Computed values

intermetallic CdPtAgGa (F-43m, No. 216)
functional: revPBE+SOC
density of states N(E) averaged over approximately E<sub>F</sub> ± 0.2 eV: 0.335 states/eV per atom
average electron speed at the Fermi level: 9.937 10⁵ m/s

tantalum selenide TaSe<sub>2</sub>, nanosheet
functional: WC
density of states N(E) averaged over approximately E<sub>F</sub> ± 0.2 eV: 0.798 states/eV per atom

Ti<sub>2</sub>LaSbO<sub>6</sub> (Cm, No. 8), at 8 gigapascals
functional: AM05
density of states N(E) averaged over approximately E<sub>F</sub> ± 0.2 eV: 0.175 states/eV per atom

vanadium gold silicide V<sub>6</sub>AuSi (Pm-3, No. 200)
functional: LDA
density of states N(E) averaged over approximately E<sub>F</sub> ± 0.2 eV: 1.840 states/eV per atom
largest local spin magnetic moment μ<sub>spin</sub>: 0.000 μB

hafnium carbide HfC (P6<sub>3</sub>/mmc, No. 194), initial structure: NiAs type
functional: LDA
density of states N(E) averaged over approximately E<sub>F</sub> ± 0.2 eV: 0.231 states/eV per atom
average electron speed at the Fermi level: 4.801 10⁵ m/s

rock-salt HfN (Fm-3m)
functional: PBEsol
density of states N(E) averaged over approximately E<sub>F</sub> ± 0.2 eV: 0.300 states/eV per atom
average electron speed at the Fermi level: 11.03 10⁵ m/s
shear modulus (VRH average): 167.9 GPa
Young's modulus E in the Hill approximation: 422.8 GPa
elastic stiffness constant C<sub>11</sub>: 646.5 GPa
elastic stiffness constant C<sub>12</sub>: 114.9 GPa
lab value: shear modulus = 202 GPa (cubic), Young's modulus = 498 GPa (rock salt, orientation average from single-crystal elastic constants), C11 = 679 GPa (rock salt), C12 = 119 GPa (295 K, neutron scattering)

MoN (P63/mmc), at 4 GPa
functional: PBE
density of states N(E) averaged over approximately E<sub>F</sub> ± 0.2 eV: 0.387 states/eV per atom

BaVS3 (P63/mmc), +4.5% shear strain between [0001] and [1-100]
functional: PBEsol
density of states N(E) averaged over approximately E<sub>F</sub> ± 0.2 eV: 0.719 states/eV per atom
degree of spin polarisation around E<sub>F</sub>: 81.60 %
largest local spin magnetic moment μ<sub>spin</sub>: 0.723 μB
E<sub>strain</sub>: 0.195 meV/atom
shearing stress: 0.091 GPa

intermetallic AuAg<sub>2</sub> (Fm-3m, No. 225)
functional: LDA
remark: doubtful
density of states N(E) averaged over approximately E<sub>F</sub> ± 0.2 eV: 0.239 states/eV per atom

fluorite-type LaH2 (Fm-3m), started as fluorite
functional: PW91
density of states N(E) averaged over approximately E<sub>F</sub> ± 0.2 eV: 0.328 states/eV per atom
average electron speed at the Fermi level: 4.950 10⁵ m/s

Co3GeSi2 (Cmmm)
functional: vdW-DF
density of states N(E) averaged over approximately E<sub>F</sub> ± 0.2 eV: 0.836 states/eV per atom
degree of spin polarisation around E<sub>F</sub>: -49.30 %
largest local spin magnetic moment μ<sub>spin</sub>: 0.529 μB

copper selenide CuSe (F-43m, No. 216)
functional: r2SCAN
density of states N(E) averaged over approximately E<sub>F</sub> ± 0.2 eV: 0.777 states/eV per atom
average electron speed at the Fermi level: 5.456 10⁵ m/s

simple cubic Sb, at 1.5 gigapascals
functional: WC
density of states N(E) averaged over approximately E<sub>F</sub> ± 0.2 eV: 0.490 states/eV per atom
average electron speed at the Fermi level: 15.91 10⁵ m/s

Ru<sub>3</sub>CoGeSi<sub>3</sub> (Pm, No. 6), in the unit cell of CoPt<sub>3</sub>GeSi<sub>3</sub>
functional: PBEsol
density of states N(E) averaged over approximately E<sub>F</sub> ± 0.2 eV: 0.900 states/eV per atom

CuInO2 (P-6m2)
functional: PW91
density of states N(E) averaged over approximately E<sub>F</sub> ± 0.2 eV: 0.451 states/eV per atom
average electron speed at the Fermi level: 2.591 10⁵ m/s
degree of spin polarisation around E<sub>F</sub>: -52.15 %
largest local spin magnetic moment μ<sub>spin</sub>: 0.196 μB

LaRu2P2 (I4/mmm), +2.4% biaxial strain in the (110) plane
functional: PBEsol
density of states N(E) averaged over approximately E<sub>F</sub> ± 0.2 eV: 0.584 states/eV per atom

gold thallium telluride AuTlTe<sub>2</sub> (I-4m2, No. 119)
functional: PBEsol+D4
density of states N(E) averaged over approximately E<sub>F</sub> ± 0.2 eV: 0.461 states/eV per atom
average electron speed at the Fermi level: 6.952 10⁵ m/s

Ti<sub>3</sub>C<sub>2</sub>F (P-4m2, No. 115), [100]–[001] shear strain: +1.12%
functional: PBE
density of states N(E) averaged over approximately E<sub>F</sub> ± 0.2 eV: 0.829 states/eV per atom
E<sub>strain</sub>: 0.197 meV/atom
shearing stress: 0.478 GPa

intermetallic MnFe<sub>2</sub>Ni<sub>3</sub> (P2/m, No. 10)
functional: LDA
density of states N(E) averaged over approximately E<sub>F</sub> ± 0.2 eV: 1.055 states/eV per atom
degree of spin polarisation around E<sub>F</sub>: -2.49 %
largest local spin magnetic moment μ<sub>spin</sub>: 2.662 μB

intermetallic IrRh<sub>4</sub>Al<sub>5</sub> (P4/m, No. 83)
functional: BLYP
density of states N(E) averaged over approximately E<sub>F</sub> ± 0.2 eV: 0.274 states/eV per atom

titanium silicide TiSi (Cmmm, No. 65), +1.6% axial strain along [001] at fixed cross-section
functional: TPSS
density of states N(E) averaged over approximately E<sub>F</sub> ± 0.2 eV: 0.557 states/eV per atom

WNb3 (P2/m)
functional: PBE
density of states N(E) averaged over approximately E<sub>F</sub> ± 0.2 eV: 1.049 states/eV per atom
average electron speed at the Fermi level: 4.840 10⁵ m/s

indium vanadium carbide InVC<sub>2</sub> (P3m1, No. 156), uniaxial strain ε = +1% along [0001]
functional: PBE
remark: doubtful
density of states N(E) averaged over approximately E<sub>F</sub> ± 0.2 eV: 0.346 states/eV per atom

intermetallic MnFeAl<sub>2</sub> (P4/mmm, No. 123), uniaxial strain ε = -1% along [100]
functional: optB86b-vdW
density of states N(E) averaged over approximately E<sub>F</sub> ± 0.2 eV: 0.799 states/eV per atom
average electron speed at the Fermi level: 2.677 10⁵ m/s
degree of spin polarisation around E<sub>F</sub>: -55.23 %
largest local spin magnetic moment μ<sub>spin</sub>: 2.123 μB

cobalt nickel silicide Co<sub>3</sub>NiSi<sub>4</sub> (R3, No. 146), uniaxial strain ε = -4.5% along [1-100]
functional: PW91
density of states N(E) averaged over approximately E<sub>F</sub> ± 0.2 eV: 0.400 states/eV per atom

Si<sub>5</sub>C<sub>3</sub>Ge<sub>2</sub> (R3m, No. 160)
functional: GFN1-xTB (tight binding)
density of states N(E) averaged over approximately E<sub>F</sub> ± 0.2 eV: 0.330 states/eV per atom

ZrTi<sub>2</sub>CN<sub>2</sub> (P3m1, No. 156), uniaxial strain ε = +1% along [1-100]
functional: PBEsol
density of states N(E) averaged over approximately E<sub>F</sub> ± 0.2 eV: 0.372 states/eV per atom
E<sub>strain</sub>: 1.354 meV/atom
uniaxial tensile stress (negative in compression): 4.250 GPa

intermetallic NiTi (P4/mmm, No. 123)
functional: PBEsol
density of states N(E) averaged over approximately E<sub>F</sub> ± 0.2 eV: 1.394 states/eV per atom
average electron speed at the Fermi level: 3.214 10⁵ m/s

lithium carbide LiC<sub>12</sub>, nanosheet
functional: PBEsol
density of states N(E) averaged over approximately E<sub>F</sub> ± 0.2 eV: 0.168 states/eV per atom

Ta<sub>2</sub>CS (R-3m, No. 166), -2.4% biaxial strain parallel to (10-10)
functional: PBE
density of states N(E) averaged over approximately E<sub>F</sub> ± 0.2 eV: 0.324 states/eV per atom
average electron speed at the Fermi level: 5.918 10⁵ m/s

hafnium niobium vanadium carbide HfNb<sub>2</sub>VC<sub>4</sub> (R3m, No. 160)
functional: PBEsol
density of states N(E) averaged over approximately E<sub>F</sub> ± 0.2 eV: 0.404 states/eV per atom

molybdenum nitride Mo<sub>2</sub>N (I4<sub>1</sub>/amd, No. 141), -3% biaxial strain parallel to (001)
functional: PBEsol
density of states N(E) averaged over approximately E<sub>F</sub> ± 0.2 eV: 0.647 states/eV per atom
E<sub>strain</sub>: 43.34 meV/atom
direction-averaged in-plane stress σ<sub>ip</sub> (positive for tension): -21.05 GPa